First-principles data

[DFT-PBEsol] KAg2PO3S (space group Cm): mean atomic volume = 16 Å3/atom
[DFT-r2SCAN] WHfCS (space group P-6m2): E_form = -0.7 eV atom⁻¹
[HSE12] Al5As4Sb (space group I-4m2): calculated minimum direct band gap = 2.065 eV
[PET-OMAD-S (machine-learned potential)] In5Al7Ru4 (space group Cm): compression modulus = 103 GPa
[HLE16] GaClBrI (space group P21/m): calculated minimum direct band gap = 3.656 eV
[MACE-MPA-0 (machine-learned potential)] Al3Ni8B (space group P422): mean atomic volume = 12 Å3/atom
[DFT-HSE06] Cu2Co2NiTa (space group Imm2) (remark: doubtful: the cell isn't fully relaxed): net magnetization = 0.6 Bohr magnetons per atom
[DFT-r2SCAN] RuTa3 (space group Fm-3m), lattice parameters set to Ta3Nb values: average distance from each atom to its closest neighbor = 2.862 angstrom, ⟨dNN⟩ (Ru site, 8-fold coordination) = 2.862 angstrom
[DFT-PBEsol] YSc3In2N6 (space group P3m1), +3% biaxial strain in the (10-10) plane: mean atomic volume = 13 Å3/atom
[PET-OMAD-S (machine-learned potential)] Mg6ZnO7 (space group Immm): G_VRH = 117.4 GPa, modulus of elasticity (Hill average) = 286.1 GPa, isotropic Poisson ratio (VRH) = 0.219, longitudinal wave speed cL in a polycrystal = 8.956 km s⁻¹, shear sound speed (polycrystalline) = 5.373 km s⁻¹, θD from elastic constants = 837.6 K
[DFT-HSE06] TaIr2B4 (space group Immm), on the lattice of TaCo2B4: calculated energy gap = 0.0 eV
[MACE-MPA-0 (machine-learned potential)] Mn3ZnS2Te2 (space group Pm) (remark: doubtful): E_form = -0.4 eV atom⁻¹
[GAM] Hg3CdTe4 (space group R3m), under an applied pressure of 2 GPa: calculated energy gap = 0.0 eV
[GFN1-xTB (tight binding)] Mo3WSe8 (space group P-6m2), -0.75% uniaxial deformation along [11-20] (remark: doubtful: it relaxed to a cell whose proportions differ from the given one's by over 8%): mean atomic volume = 20 Å3/atom
[DFT-PBEsol] IrV2C (space group R3m), uniaxial ε_[11-20] = +1%, ε⊥ = 0: minimum optical phonon frequency ω_min at the Γ point (imaginary modes negative) = 113.0 cm-1
[evGW@r2SCAN] CdPb3TeS3 (space group Pmmm): calculated energy gap = 0.5 eV
[r2SCAN+rVV10] InAuMg2 (space group P4/mmm): E_form = -0.3 eV atom⁻¹
[DFT-PBEsol] InSn (space group C2/m), lattice parameters set to AgIn values: near-Fermi-level density of states (DOS, window half-width ≈ 0.2 eV) = 0.452 states/eV per atom, Fermi velocity averaged over the Fermi surface = 14.63 10⁵ m/s
[DFT-r2SCAN] Ni2CaSiAs (space group I4mm): mean atomic volume = 16 Å3/atom
[MACE-MPA-0 (machine-learned potential)] GaInPAs (space group P2221): mean atomic volume = 25 Å3/atom
[AM05] ZrPt2O6 (space group P-31m): calculated minimum direct band gap = 1.509 eV
[Hartree-Fock] Ga7As2Sb5 (space group R3m), lattice parameters set to In7As2Sb5 values: calculated minimum direct band gap = 3.813 eV
[DFT-r2SCAN] Au3CuAg2 (space group C2/m), +1.5% uniaxial strain along [010] (remark: without LO-TO splitting): highest-frequency Γ mode without LO–TO splitting = 169 cm-1
[evGW0@r2SCAN] calcium silicon nitride (CaSiN2) (space group I-42d): calculated minimum direct band gap = 6.314 eV [observed: CaSiN2 (Pbca): optical gap = 4.5 eV (at an unstated temperature, by diffuse reflectance)]